Simulation summary

When LiZrIrSn in P-43m, cubic is calculated with GGA-PBEsol, the formation energy is -0.53 eV atom⁻¹.
We ran LDA on SrSnS3 in Cmcm and found that its formation energy is -1.29 eV atom⁻¹.
When Pd4FeNi4 in I4/mmm, tetragonal is calculated with HSE (remark: doubtful: it includes the strain energy of another functional's geometry), the formation energy is -0.26 eV atom⁻¹.
When MoAl5 in R-3c, rhombohedral is calculated with SCAN (remark: doubtful: it includes the strain energy of another functional's geometry), the formation energy is -0.27 eV atom⁻¹.
When Sc2Se3 in Immm is calculated with r²SCAN, the formation energy is -1.48 eV atom⁻¹.
We ran PET-OMat-S (machine-learned potential) on Ru9Pt in P-6m2, hexagonal and found that its formation energy is 0.00 eV atom⁻¹.
When Zr3Pt4P4 in I-42m, tetragonal is calculated with r²SCAN, the formation energy is -0.92 eV atom⁻¹.
When Pt2Si in Fm-3m is calculated with HSE, the formation energy is -0.85 eV atom⁻¹. In experiments on Pt2Si (I4/mmm), the formation enthalpy is -213.4 kJ/mol.
When MoNi7 in Fm-3m, cubic is calculated with r²SCAN, the formation energy is 0.08 eV atom⁻¹.
When TiSSe in C2 (C2 order) is calculated with PET-OMAD-S (machine-learned potential), the formation energy is -0.92 eV atom⁻¹.
We ran r²SCAN on Ba2PtNiO6 in Fm-3m, cubic (remark: doubtful: it includes the strain energy of another functional's geometry) and found that its formation energy is -1.74 eV atom⁻¹.
We ran mBEEF on KCoO2 in P63/mmc, hexagonal and found that its formation energy is -1.49 eV atom⁻¹.
We ran LDA on ordered Ga0.5Al0.5Sb0.625As0.375 in P3m1, trigonal (remark: doubtful: it includes the strain energy of another functional's geometry) and found that its formation energy is -0.21 eV atom⁻¹.
When Ni2AgRu4 in Imm2 is calculated with GGA-PBEsol, the formation energy is 0.20 eV atom⁻¹.
We ran GGA-PBEsol on ordered Ga1.75Al0.25NP in P3m1, trigonal and found that its formation energy is -0.28 eV atom⁻¹.
We ran LAK on TiAlPt10P2 in I4/mmm, tetragonal (remark: doubtful: it includes the strain energy of another functional's geometry) and found that its formation energy is -0.66 eV atom⁻¹.
We ran LDA on W4AgRhAl6 in P-3m1, trigonal (remark: doubtful: it includes the strain energy of another functional's geometry) and found that its formation energy is -0.13 eV atom⁻¹.
We ran rev-vdW-DF2 on InBi2Te4 in R3m (R3m order with 10% unlike pairs) and found that its formation energy is -0.22 eV atom⁻¹.
We ran TM on Zn6N in P-31m, trigonal (remark: doubtful: it includes the strain energy of another functional's geometry) and found that its formation energy is 0.26 eV atom⁻¹.
We ran SCAN+rVV10 on CSe2 in P42/mnm, tetragonal (remark: doubtful: it relaxed to a cell whose proportions differ from the given one's by over 8%) and found that its formation energy is 0.74 eV atom⁻¹.
We ran r²SCAN on CsRuO3 in R-3m, rhombohedral and found that its formation energy is -1.35 eV atom⁻¹.
When TlInSe in C2/m, monoclinic is calculated with PET-MAD-S 1.6 (machine-learned potential), the formation energy is -0.44 eV atom⁻¹.
When YAg2Pb2 in I4/mmm is calculated with PET-OMAD-S (machine-learned potential), the formation energy is -0.08 eV atom⁻¹.
We ran revTPSS on Cs2IrCl4IBr in I4mm, tetragonal (remark: doubtful: it includes the strain energy of another functional's geometry) and found that its formation energy is -1.14 eV atom⁻¹.
We ran optB88-vdW on Ge2Bi2Te5 in P1, triclinic (P1 atomic arrangement with 61% mixed pairs) (remark: doubtful: it includes the strain energy of another functional's geometry) and found that its formation energy is -0.12 eV atom⁻¹. Measurements on Ge2Bi2Te5 (P-3m1) find a formation enthalpy of -210 kJ/mol (powder, 298 K, EMF of concentration cells).
We ran RPA@r²SCAN on CdSiS in P3m1, trigonal (remark: doubtful: it includes the strain energy of another functional's geometry) and found that its formation energy is -0.06 eV atom⁻¹.
When ordered PbMnS0.5Te1.5 in C2/m, monoclinic is calculated with MACE-MPA-0 (machine-learned potential) (remark: not the ground state), the formation energy is -0.23 eV atom⁻¹.
We ran LAK on Cr3Sn in Pm-3n and found that its formation energy is 0.78 eV atom⁻¹.
We ran LDA on InTaO4 in Cmc21, orthorhombic (remark: doubtful: it includes the strain energy of another functional's geometry) and found that its formation energy is -2.72 eV atom⁻¹.
We ran MACE-MPA-0 (machine-learned potential) on BaAl4S7 in C2/c, monoclinic and found that its formation energy is -1.28 eV atom⁻¹.
We ran LDA on SrMgPF in P4/nmm and found that its formation energy is -2.19 eV atom⁻¹.
When V2SiP2S2 in P-6m2 is calculated with LDA, the formation energy is -0.45 eV atom⁻¹.